First-principles data

With TASK, we obtain for Ag2MgSiO4 (I-4) (at 4 GPa) an electron effective mass of 0.43 electron masses.
Calculations on SnGe4S3Te2 (R3m, rhombohedral) (+0.8% biaxial strain in the (0001) plane) with LDA (remark: doubtful: it relaxed to a cell whose proportions differ from the given one's by over 8%) yield an electron effective mass of 0.11 electron masses.
Calculations on ZrSnSe2S2 (P-4, tetragonal) (at 4.5 GPa) with LDA yield an electron effective mass of 0.57 electron masses.
With HSE06, we obtain for BaScO6I (P312, trigonal) an electron effective mass of 0.65 electron masses.
Calculations on RbSeO4F (P-1) (on the lattice of RbSO4F) with r²SCAN yield an electron effective mass of 2.50 electron masses.
With PBEsol, we obtain for BeCu2GeS4 (Ama2) (remark: doubtful: it relaxed to a cell whose proportions differ from the given one's by over 8%) an electron effective mass of 0.35 electron masses.
With LDA, we obtain for ordered Mg0.5Hg0.5S (P3m1, trigonal) an electron effective mass of 0.11 electron masses.
Calculations on cubic SrTiO3 (Pm-3m) (+4.5% shear strain between [001] and [110]) with OFR2 yield an electron effective mass of 0.56 electron masses. In experiments on SrTiO3 (Pm-3m), the electron mass is 1.5 mₑ (a cyclotron mass, at a low temperature, by quantum oscillations, on electron-doped single crystals).
Calculations on Mg2ZrTiO6 (P4/mmm, tetragonal) with r²SCAN yield an electron effective mass of 0.32 electron masses.
With r²SCAN, we obtain for Na2CN2 (C2/m, monoclinic) (-1% biaxial strain in the (001) plane) an electron effective mass of 0.67 electron masses.
With r2SCAN+D3(BJ), we obtain for C4H20Cl6Ir2O6 (P-1, triclinic) (at 4 GPa) (remark: doubtful) an electron effective mass of 2.60 electron masses.
With PBEsol, we obtain for NaZn2AlSe4 (P1) an electron effective mass of 0.14 electron masses.